Simulation summary

Ag2ZnSnS4 [I-42m], Ti substituting for Sn, 1 in 4 by SG4 → calculated max. energy gap near E$_F$ 0.606 eV, calculated ε(lowest unoccupied) − ε(highest occupied) 0.606 eV
Ge$_2$Sb$_4$SeTe$_7$ [Pm, No. 6] by PBE0 (remark: doubtful) → calculated max. energy gap near E$_F$ 0.739 eV, calculated ε(lowest unoccupied) − ε(highest occupied) 0.739 eV
InAlPAs [P1] by LDA → calculated max. energy gap near E$_F$ 0.917 eV, calculated ε(lowest unoccupied) − ε(highest occupied) 0.917 eV
Sr$_2$CrNbO$_6$ [C2/m, No. 12], S on the O site (5-fold site), 1 in 18 by DD-RSH-CAM (remark: not the ground state) → calculated max. energy gap near E$_F$ 4.071 eV, calculated ε(lowest unoccupied) − ε(highest occupied) 4.071 eV, total magnetic moment per cell 9 μ_B, highest spin moment of any atom 2.646 μ_B [lab value: undoped Sr2CrNbO6 (Fm-3m): band gap 2.36 eV (diffuse reflectance)]
ilmenite-type MgGeO$_3$ [R$\bar{3}$, No. 148], Pb on the Mg site, 1 in 8 by r2SCANh → calculated max. energy gap near E$_F$ 3.536 eV, calculated ε(lowest unoccupied) − ε(highest occupied) 3.536 eV [lab value: undoped MgGeO3 (Pbca): optical gap 5.68 eV (polycrystal, 295 K, diffuse reflectance)]
Y$_2$Sc$_3$AlN$_6$ [Pm, No. 6] by HSE06 → calculated max. energy gap near E$_F$ 1.103 eV, calculated ε(lowest unoccupied) − ε(highest occupied) 1.103 eV
ZnFePO$_5$ [P$\bar{1}$, No. 2], neutral vacancy on the Fe sublattice (site 1 of 2), 32-atom cell by r²SCAN → calculated max. energy gap near E$_F$ 0.951 eV, calculated ε(lowest unoccupied) − ε(highest occupied) 0.951 eV
ZnInGaSe$_3$Te [P1, No. 1] by HSE06 → calculated max. energy gap near E$_F$ 1.947 eV, calculated ε(lowest unoccupied) − ε(highest occupied) 1.947 eV
Cd$_3$HgZn$_2$Te$_6$ [P3m1, No. 156], As on the Te site (site 6 of 6), 4.17% As by r²SCAN (remark: doubtful: the moment doesn't fit the electron count, so bands are partly filled on this k-mesh) → calculated max. energy gap near E$_F$ 0.668 eV, calculated ε(lowest unoccupied) − ε(highest occupied) 0.000 eV
Ba$_{12}$Sr$_3$PTe$_{14}$ [Fmm2, No. 42] by LDA → calculated max. energy gap near E$_F$ 1.782 eV, calculated ε(lowest unoccupied) − ε(highest occupied) 0.000 eV
BaO$_2$ [Cmce, No. 64] by HSE06 → calculated max. energy gap near E$_F$ 4.433 eV, calculated ε(lowest unoccupied) − ε(highest occupied) 4.433 eV
orthorhombic perovskite ScAlO$_3$, Mo on the Al site, 1 in 8 by RS-DDH → calculated max. energy gap near E$_F$ 3.678 eV, calculated ε(lowest unoccupied) − ε(highest occupied) 3.678 eV, total magnetic moment per cell 3 μ_B, highest spin moment of any atom 1.779 μ_B